Calculated properties

With r²SCAN, we obtain for Cs3AuSe in P63/mmc, #194 a conduction-band effective mass of 0.59 m₀.

With GGA-PBEsol, we obtain for Sr2GaVO6 in Fm-3m, #225 a density of 5.740 g/cm³, an avg. NN distance rNN of 2.051 angstrom, a cell parameter a of 7.683 angstrom and an average V-site bond length (6 nearest neighbors) of 1.873 angstrom.

Measurements on BaO (Fm-3m) find a smallest direct gap of 3.98 eV (NaCl type, single crystal, 2 K, direct gap at X point). Calculations on rock-salt baria in Fm-3m, #225 with LDA yield a calculated Eg^dir of 1.743 eV.

Calculations on CaMgS2 in P4/mmm, #123 with GGA-PBEsol yield a bulk modulus K of 68 GPa.

With optB86b-vdW, we obtain for PdPb2 in I4/mcm, #140 ((001) biaxial strain, ε = +0.5%) a density of states N(E) averaged over approximately EF ± 0.2 eV of 0.490 states/eV per atom, an E_strain of 0.447 meV/atom and an avg. in-plane stress (+ = tension) of 0.597 GPa.

With GGA-PBEsol, we obtain for PtCu2Al2 in R3m, #160 a density of 9.151 g/cm³, an avg. NN distance rNN of 2.558 angstrom, a cell parameter a of 2.785 angstrom, a cell length c of 30.49 angstrom and an average Pt-site bond length (12 nearest neighbors) of 2.711 angstrom.

With GGA-PBEsol, we obtain for LaLuAl2O6 in R32 (-1.2% biaxial strain in the (0001) plane) a V/N of 10 Å³/atom.

Experimentally, unstrained TaS2 (Fmm2) has a volume of 35.06 Å³/atom (diffraction). Calculations on TaS2 in R-3m (-1% biaxial strain in the (0001) plane) with vdW-DF-C09 yield a V/N of 18 Å³/atom.

When BN (P63/mmc) at ambient pressure is measured, the volume is 9.04 Å³/atom (diffraction). With LDA, we obtain for h-boron nitride in P63/mmc, #194 (pressure: 3 GPa) a V/N of 8 Å³/atom.

Calculations on Ga4TeSeS2 in P3m1, #156 ((0001) biaxial strain, ε = +1.6%) with PBE+D3(BJ) yield a V/N of 25 Å³/atom.

With GGA-PBEsol, we obtain for ScTiBiAlO6 in R3, #146 a cell parameter a of 5.391 angstrom, a cell length c of 13.51 angstrom, a density of 6.221 g/cm³, an avg. NN distance rNN of 1.984 angstrom, a shortest bond length from Bi to its first coordination sphere of 2.278 angstrom and a maximum first-shell bond length around bismuth of 2.278 angstrom.

Calculations on monoclinic GaAlO3 ((010) in-plane biaxial strain of +2.4%, no out-of-plane cell relaxation) with GGA-PBE yield an avg. NN distance rNN of 1.894 angstrom, a shortest bond length from Al to its first coordination sphere of 1.914 angstrom and a maximum first-shell bond length around aluminum of 2.057 angstrom.

Calculations on RuNi3Ge2Si2 in Pm, #6 ((001) biaxial strain, ε = -1%) with GGA-PBEsol yield a maximum first-shell bond length around germanium of 2.687 angstrom and a perpendicular strain ε⊥ along the (001) normal of 0.958 %.

Calculations on copper(II) sulphide (CuS) in P42/mmc, #131 (+1.6% [100] uniaxial strain, lateral dimensions fixed) with optB88-vdW yield a density of states N(E) averaged over approximately EF ± 0.2 eV of 0.411 states/eV per atom, a mean Fermi velocity ⟨vF⟩ of 5.905 10⁵ m/s, an E_strain of 1.509 meV/atom and a longitudinal stress in uniaxial tension (+) or compression (−) of 1.608 GPa.

Calculations on W3VS8 in P-6m2, #187 with PBE+D3(BJ) yield a V/N of 17 Å³/atom.

In the lab, unstrained LiNbO3 (R-3c) shows a = 5.138, c = 13.499 Å (diffraction). In the lab, unstrained LiNbO3 (R3c) shows a density of 4644 kg/m³ (single crystal, 277 K). With GGA-PBEsol, we obtain for paraelectric lithium metaniobate ((0001) biaxial strain, ε = -1.5%) a cell parameter a of 5.102 angstrom, a cell length c of 13.80 angstrom, a density of 4.736 g/cm³, an avg. NN distance rNN of 1.928 angstrom, a shortest bond length from Li to its first coordination sphere of 1.916 angstrom and a maximum first-shell bond length around lithium of 1.916 angstrom.